First-principles data

Boltzmann equation in r2SCAN gives EuAl2S4 [Cccm] a share of the lattice thermal conductivity that is tunnelling between modes at 300 K by the Boltzmann equation in r2SCAN of 3.31 % and a mean width of the phonons, as a share of their frequency, at 300 K by the Boltzmann equation in r2SCAN of 1.67 %.

Boltzmann equation in r2SCAN predicts that Y6MoO12 [R-3] has a share of the lattice thermal conductivity that is tunnelling between modes at 300 K by the Boltzmann equation in r2SCAN of 15.48 %, a ratio of the best direction's lattice thermal conductivity to the worst's at 300 K by the Boltzmann equation in r2SCAN of 1.33, a lattice thermal conductivity in its worst direction at 300 K by the Boltzmann equation in r2SCAN of 3.25 W/(m K), a mean width of the phonons, as a share of their frequency, at 300 K by the Boltzmann equation in r2SCAN of 2.94 % and a mean lattice thermal conductivity in r2SCAN at 300 K of 3.61 W/(m K).

Boltzmann equation in r2SCAN predicts that CdBe2Te3 [Cc] has a share of the lattice thermal conductivity that is tunnelling between modes at 300 K by the Boltzmann equation in r2SCAN of 1.15 %, a ratio of the best direction's lattice thermal conductivity to the worst's at 300 K by the Boltzmann equation in r2SCAN of 1.14, a lattice thermal conductivity in its worst direction at 300 K by the Boltzmann equation in r2SCAN of 7.09 W/(m K), a mean width of the phonons, as a share of their frequency, at 300 K by the Boltzmann equation in r2SCAN of 0.77 % and a mean lattice thermal conductivity at 300 K by the Boltzmann equation in r2SCAN of 7.50 W/(m K).

Boltzmann equation in r2SCAN predicts that NaSi2N3 [Cmc21] has a share of the lattice thermal conductivity that is tunnelling between modes at 300 K by the Boltzmann equation in r2SCAN of 1.00 %, a ratio of the best direction's lattice thermal conductivity to the worst's at 300 K by the Boltzmann equation in r2SCAN of 1.24, a lattice thermal conductivity in r2SCAN at 300 K in the worst direction of 34.16 W/(m K), a mean width of the phonons, as a share of their frequency, at 300 K by the Boltzmann equation in r2SCAN of 0.60 % and a mean lattice thermal conductivity at 300 K by the Boltzmann equation in r2SCAN of 38.76 W/(m K).

Boltzmann equation in r2SCAN+rVV10 gives AuGaTeS [Cc] a share of the lattice thermal conductivity that is tunnelling between modes at 300 K by the Boltzmann equation in r2SCAN of 10.81 %, a ratio of the best direction's lattice thermal conductivity to the worst's at 300 K by the Boltzmann equation in r2SCAN of 2.50, a lattice thermal conductivity in its worst direction at 300 K by the Boltzmann equation in r2SCAN of 0.45 W/(m K), a mean width of the phonons, as a share of their frequency, at 300 K by the Boltzmann equation in r2SCAN of 7.95 % and a mean lattice thermal conductivity at 300 K by the Boltzmann equation in r2SCAN of 0.72 W/(m K).

Boltzmann equation in r2SCAN+rVV10 predicts that ZnSc2O4 spinel has a share of the lattice thermal conductivity that is tunnelling between modes at 300 K by the Boltzmann equation in r2SCAN of 3.00 %, a ratio of the best direction's lattice thermal conductivity to the worst's at 300 K by the Boltzmann equation in r2SCAN of 1.00, a lattice thermal conductivity in its worst direction at 300 K by the Boltzmann equation in r2SCAN of 16.73 W/(m K), a mean width of the phonons, as a share of their frequency, at 300 K by the Boltzmann equation in r2SCAN of 1.70 % and a mean lattice thermal conductivity at 300 K by the Boltzmann equation in r2SCAN of 16.73 W/(m K).

Boltzmann equation in r2SCAN gives wolframite InTaO4 [P2/c] a share of the lattice thermal conductivity that is tunnelling between modes at 300 K by the Boltzmann equation in r2SCAN of 2.60 %, a ratio of the best direction's lattice thermal conductivity to the worst's at 300 K by the Boltzmann equation in r2SCAN of 1.68, a lattice thermal conductivity in its worst direction at 300 K by the Boltzmann equation in r2SCAN of 9.54 W/(m K), a mean width of the phonons, as a share of their frequency, at 300 K by the Boltzmann equation in r2SCAN of 1.42 % and a mean lattice thermal conductivity in r2SCAN at 300 K of 12.8 W/(m K).

Boltzmann equation in r2SCAN predicts that CaTeO3 [P21] has a share of the lattice thermal conductivity that is tunnelling between modes at 300 K by the Boltzmann equation in r2SCAN of 39.10 %, a ratio of the best direction's lattice thermal conductivity to the worst's at 300 K by the Boltzmann equation in r2SCAN of 1.96, a lattice thermal conductivity in r2SCAN at 300 K in the worst direction of 0.646 W/(m K), a mean width of the phonons, as a share of their frequency, at 300 K by the Boltzmann equation in r2SCAN of 6.29 % and a mean lattice thermal conductivity at 300 K by the Boltzmann equation in r2SCAN of 1.03 W/(m K).

Boltzmann equation in r2SCAN predicts that Cu2MgSiSe2S2 [C2] has a share of the lattice thermal conductivity that is tunnelling between modes at 300 K by the Boltzmann equation in r2SCAN of 2.45 %, a ratio of the best direction's lattice thermal conductivity to the worst's at 300 K by the Boltzmann equation in r2SCAN of 1.19, a lattice thermal conductivity in its worst direction at 300 K by the Boltzmann equation in r2SCAN of 4.08 W/(m K), a mean width of the phonons, as a share of their frequency, at 300 K by the Boltzmann equation in r2SCAN of 2.85 % and a mean lattice thermal conductivity at 300 K by the Boltzmann equation in r2SCAN of 4.48 W/(m K).

Boltzmann equation in r2SCAN gives Pr2TiO5 [Pnma] a share of the lattice thermal conductivity that is tunnelling between modes at 300 K by the Boltzmann equation in r2SCAN of 10.93 % and a mean width of the phonons, as a share of their frequency, at 300 K by the Boltzmann equation in r2SCAN of 2.76 %.

Boltzmann equation in r2SCAN predicts that ordered Mg0.5Hg0.5Se [Pmn21] has a share of the lattice thermal conductivity that is tunnelling between modes at 300 K by the Boltzmann equation in r2SCAN of 10.86 %, a ratio of the best direction's lattice thermal conductivity to the worst's at 300 K by the Boltzmann equation in r2SCAN of 2.29, a lattice thermal conductivity in its worst direction at 300 K by the Boltzmann equation in r2SCAN of 0.54 W/(m K), a mean width of the phonons, as a share of their frequency, in r2SCAN at 300 K of 5.1 % and a mean lattice thermal conductivity at 300 K by the Boltzmann equation in r2SCAN of 0.89 W/(m K).

Boltzmann equation in r2SCAN gives Ca2Sc2Sn2O [I4/mmm] a share of the lattice thermal conductivity that is tunnelling between modes at 300 K by the Boltzmann equation in r2SCAN of 2.85 % and a mean width of the phonons, as a share of their frequency, at 300 K by the Boltzmann equation in r2SCAN of 1.65 %.

Boltzmann equation in r2SCAN gives pyrochlore Y2Pt2O7 a share of the lattice thermal conductivity that is tunnelling between modes at 300 K by the Boltzmann equation in r2SCAN of 2.46 %, a ratio of the best direction's lattice thermal conductivity to the worst's at 300 K by the Boltzmann equation in r2SCAN of 1.00, a lattice thermal conductivity in its worst direction at 300 K by the Boltzmann equation in r2SCAN of 21.02 W/(m K), a mean width of the phonons, as a share of their frequency, at 300 K by the Boltzmann equation in r2SCAN of 1.35 %, a mean lattice thermal conductivity at 300 K by the Boltzmann equation in r2SCAN of 21.02 W/(m K) and a mean lattice thermal conductivity in r2SCAN at 300 K in grains of 20 nm of 4.08 W/(m K).

Boltzmann equation in r2SCAN gives In7Te10 [R32] a share of the lattice thermal conductivity that is tunnelling between modes at 300 K by the Boltzmann equation in r2SCAN of 11.71 %, a ratio of the lattice thermal conductivity in r2SCAN at 300 K in the best direction to that in the worst of 1.54, a lattice thermal conductivity in r2SCAN at 300 K in the worst direction of 0.57 W/(m K), a mean width of the phonons, as a share of their frequency, in r2SCAN at 300 K of 1.9 % and a mean lattice thermal conductivity at 300 K by the Boltzmann equation in r2SCAN of 0.67 W/(m K).

Boltzmann equation in r2SCAN predicts that Cd5OS4 [I-4m2] has a share of the lattice thermal conductivity that is tunnelling between modes at 300 K by the Boltzmann equation in r2SCAN of 1.98 %, a ratio of the best direction's lattice thermal conductivity to the worst's at 300 K by the Boltzmann equation in r2SCAN of 1.58, a lattice thermal conductivity in its worst direction at 300 K by the Boltzmann equation in r2SCAN of 4.38 W/(m K), a mean width of the phonons, as a share of their frequency, at 300 K by the Boltzmann equation in r2SCAN of 1.26 % and a mean lattice thermal conductivity at 300 K by the Boltzmann equation in r2SCAN of 6.09 W/(m K).

Boltzmann equation in r2SCAN predicts that Na2BeSiO4 [P21/c] has a share of the lattice thermal conductivity that is tunnelling between modes at 300 K by the Boltzmann equation in r2SCAN of 15.28 %, a ratio of the lattice thermal conductivity in r2SCAN at 300 K in the best direction to that in the worst of 1.21, a lattice thermal conductivity in r2SCAN at 300 K in the worst direction of 3.98 W/(m K), a mean width of the phonons, as a share of their frequency, in r2SCAN at 300 K of 2.1 % and a mean lattice thermal conductivity at 300 K by the Boltzmann equation in r2SCAN of 4.34 W/(m K).

Boltzmann equation in r2SCAN+rVV10 gives Sc4In2O9 [P-3c1] a share of the lattice thermal conductivity that is tunnelling between modes at 300 K by the Boltzmann equation in r2SCAN of 5.59 %, a ratio of the lattice thermal conductivity in r2SCAN with dispersion forces at 300 K in the best direction to that in the worst of 1.06, a lattice thermal conductivity in r2SCAN with dispersion forces at 300 K in the worst direction of 10.14 W/(m K), a mean width of the phonons, as a share of their frequency, in r2SCAN with dispersion forces at 300 K of 1.5 % and a mean lattice thermal conductivity at 300 K by the Boltzmann equation in r2SCAN of 10.32 W/(m K).

Boltzmann equation in r2SCAN predicts that Ga4SnSb2Te [I-42m] has a share of the lattice thermal conductivity that is tunnelling between modes at 300 K by the Boltzmann equation in r2SCAN of 0.99 %, a ratio of the best direction's lattice thermal conductivity to the worst's at 300 K by the Boltzmann equation in r2SCAN of 1.12, a lattice thermal conductivity in its worst direction at 300 K by the Boltzmann equation in r2SCAN of 12.64 W/(m K), a mean width of the phonons, as a share of their frequency, at 300 K by the Boltzmann equation in r2SCAN of 0.71 % and a mean lattice thermal conductivity in r2SCAN at 300 K of 13.66 W/(m K).

Boltzmann equation in r2SCAN predicts that RaMn2P2 [I4/mmm] has a share of the lattice thermal conductivity that is tunnelling between modes at 300 K by the Boltzmann equation in r2SCAN of 1.08 % and a mean width of the phonons, as a share of their frequency, at 300 K by the Boltzmann equation in r2SCAN of 1.01 %.

Boltzmann equation in r2SCAN gives MgScAlO4 [R3m] a share of the lattice thermal conductivity that is tunnelling between modes at 300 K by the Boltzmann equation in r2SCAN of 1.48 %, a ratio of the best direction's lattice thermal conductivity to the worst's at 300 K by the Boltzmann equation in r2SCAN of 1.47, a lattice thermal conductivity in its worst direction at 300 K by the Boltzmann equation in r2SCAN of 17.70 W/(m K), a mean width of the phonons, as a share of their frequency, at 300 K by the Boltzmann equation in r2SCAN of 1.43 %, a mean lattice thermal conductivity at 300 K by the Boltzmann equation in r2SCAN of 23.29 W/(m K) and a mean lattice thermal conductivity in r2SCAN at 300 K in grains of 20 nm of 7.63 W/(m K). In experiments on MgScAlO4 (R-3m), the thermal conductivity is 6.2 W/(m K) (295 K, dc heated bar).

Boltzmann equation in r2SCAN gives BaPdS2 [Cmcm] a share of the lattice thermal conductivity that is tunnelling between modes at 300 K by the Boltzmann equation in r2SCAN of 6.84 %, a ratio of the best direction's lattice thermal conductivity to the worst's at 300 K by the Boltzmann equation in r2SCAN of 1.84, a lattice thermal conductivity in its worst direction at 300 K by the Boltzmann equation in r2SCAN of 1.26 W/(m K), a mean width of the phonons, as a share of their frequency, at 300 K by the Boltzmann equation in r2SCAN of 3.05 % and a mean lattice thermal conductivity in r2SCAN at 300 K of 1.6 W/(m K).

Boltzmann equation in r2SCAN gives SrMg2As2 [P-3m1] a share of the lattice thermal conductivity that is tunnelling between modes at 300 K by the Boltzmann equation in r2SCAN of 0.85 %, a ratio of the best direction's lattice thermal conductivity to the worst's at 300 K by the Boltzmann equation in r2SCAN of 1.09, a lattice thermal conductivity in its worst direction at 300 K by the Boltzmann equation in r2SCAN of 7.64 W/(m K), a mean width of the phonons, as a share of their frequency, at 300 K by the Boltzmann equation in r2SCAN of 0.92 %, a mean lattice thermal conductivity at 300 K by the Boltzmann equation in r2SCAN of 8.08 W/(m K) and a mean lattice thermal conductivity in r2SCAN at 300 K in grains of 20 nm of 3 W/(m K).

Boltzmann equation in r2SCAN+rVV10 gives Ag2HgGeTe4 [I-4] a share of the lattice thermal conductivity that is tunnelling between modes at 300 K by the Boltzmann equation in r2SCAN of 24.34 %, a ratio of the best direction's lattice thermal conductivity to the worst's at 300 K by the Boltzmann equation in r2SCAN of 1.43, a lattice thermal conductivity in its worst direction at 300 K by the Boltzmann equation in r2SCAN of 0.32 W/(m K), a mean width of the phonons, as a share of their frequency, at 300 K by the Boltzmann equation in r2SCAN of 7.26 % and a mean lattice thermal conductivity in r2SCAN with dispersion forces at 300 K of 0.40 W/(m K).

Boltzmann equation in r2SCAN predicts that Hf2InN [P63/mmc] has a share of the lattice thermal conductivity that is tunnelling between modes at 300 K by the Boltzmann equation in r2SCAN of 0.48 % and a mean width of the phonons, as a share of their frequency, at 300 K by the Boltzmann equation in r2SCAN of 0.75 %.

Boltzmann equation in r2SCAN gives stannite CuZn2GaSe4 [I-42m] a share of the lattice thermal conductivity that is tunnelling between modes at 300 K by the Boltzmann equation in r2SCAN of 1.86 %, a ratio of the best direction's lattice thermal conductivity to the worst's at 300 K by the Boltzmann equation in r2SCAN of 1.08, a lattice thermal conductivity in its worst direction at 300 K by the Boltzmann equation in r2SCAN of 9.17 W/(m K), a mean width of the phonons, as a share of their frequency, at 300 K by the Boltzmann equation in r2SCAN of 1.38 % and a mean lattice thermal conductivity in r2SCAN at 300 K of 9.4 W/(m K).

Boltzmann equation in r2SCAN+rVV10 gives SbS2 [P21] a share of the lattice thermal conductivity that is tunnelling between modes at 300 K by the Boltzmann equation in r2SCAN of 11.00 %, a ratio of the best direction's lattice thermal conductivity to the worst's at 300 K by the Boltzmann equation in r2SCAN of 1.88, a lattice thermal conductivity in its worst direction at 300 K by the Boltzmann equation in r2SCAN of 0.99 W/(m K), a mean width of the phonons, as a share of their frequency, at 300 K by the Boltzmann equation in r2SCAN of 2.80 % and a mean lattice thermal conductivity at 300 K by the Boltzmann equation in r2SCAN of 1.33 W/(m K).

Boltzmann equation in r2SCAN+rVV10 gives Mg2HgCdTe4 [I-42m] a share of the lattice thermal conductivity that is tunnelling between modes at 300 K by the Boltzmann equation in r2SCAN of 4.74 %, a ratio of the lattice thermal conductivity in r2SCAN with dispersion forces at 300 K in the best direction to that in the worst of 1.44, a lattice thermal conductivity in r2SCAN with dispersion forces at 300 K in the worst direction of 1.26 W/(m K), a mean width of the phonons, as a share of their frequency, in r2SCAN with dispersion forces at 300 K of 2.4 % and a mean lattice thermal conductivity at 300 K by the Boltzmann equation in r2SCAN of 1.63 W/(m K).

Boltzmann equation in r2SCAN predicts that Rb3MnO3 [P21/c] has a share of the lattice thermal conductivity that is tunnelling between modes at 300 K by the Boltzmann equation in r2SCAN of 23.46 % and a mean width of the phonons, as a share of their frequency, in r2SCAN at 300 K of 4.4 %.

Boltzmann equation in r2SCAN+rVV10 predicts that Tl2BaTe2 [R-3m] has a share of the lattice thermal conductivity that is tunnelling between modes at 300 K by the Boltzmann equation in r2SCAN of 12.00 %, a ratio of the best direction's lattice thermal conductivity to the worst's at 300 K by the Boltzmann equation in r2SCAN of 1.17, a lattice thermal conductivity in its worst direction at 300 K by the Boltzmann equation in r2SCAN of 1.04 W/(m K), a mean width of the phonons, as a share of their frequency, at 300 K by the Boltzmann equation in r2SCAN of 3.60 % and a mean lattice thermal conductivity in r2SCAN with dispersion forces at 300 K of 1.2 W/(m K).

Boltzmann equation in r2SCAN+rVV10 predicts that Cu2MgSnTe4 [I-42m] has a share of the lattice thermal conductivity that is tunnelling between modes at 300 K by the Boltzmann equation in r2SCAN of 1.22 %, a ratio of the best direction's lattice thermal conductivity to the worst's at 300 K by the Boltzmann equation in r2SCAN of 1.26, a lattice thermal conductivity in its worst direction at 300 K by the Boltzmann equation in r2SCAN of 5.09 W/(m K), a mean width of the phonons, as a share of their frequency, at 300 K by the Boltzmann equation in r2SCAN of 1.54 % and a mean lattice thermal conductivity in r2SCAN with dispersion forces at 300 K of 6 W/(m K).

Boltzmann equation in r2SCAN+rVV10 gives RbBiS2 [R-3m] a share of the lattice thermal conductivity that is tunnelling between modes at 300 K by the Boltzmann equation in r2SCAN of 11.39 %, a ratio of the best direction's lattice thermal conductivity to the worst's at 300 K by the Boltzmann equation in r2SCAN of 1.31, a lattice thermal conductivity in its worst direction at 300 K by the Boltzmann equation in r2SCAN of 1.38 W/(m K), a mean width of the phonons, as a share of their frequency, at 300 K by the Boltzmann equation in r2SCAN of 7.69 % and a mean lattice thermal conductivity at 300 K by the Boltzmann equation in r2SCAN of 1.67 W/(m K).

Boltzmann equation in r2SCAN predicts that Al2SiO5 [I41/amd] has a share of the lattice thermal conductivity that is tunnelling between modes at 300 K by the Boltzmann equation in r2SCAN of 5.43 %, a ratio of the best direction's lattice thermal conductivity to the worst's at 300 K by the Boltzmann equation in r2SCAN of 2.47, a lattice thermal conductivity in its worst direction at 300 K by the Boltzmann equation in r2SCAN of 9.67 W/(m K), a mean width of the phonons, as a share of their frequency, at 300 K by the Boltzmann equation in r2SCAN of 1.60 % and a mean lattice thermal conductivity in r2SCAN at 300 K of 19.13 W/(m K). As measured, Al2SiO5 (sillimanite, Pnma) has a thermal conductivity of 9.09 W/(m K) (polycrystal, 298 K).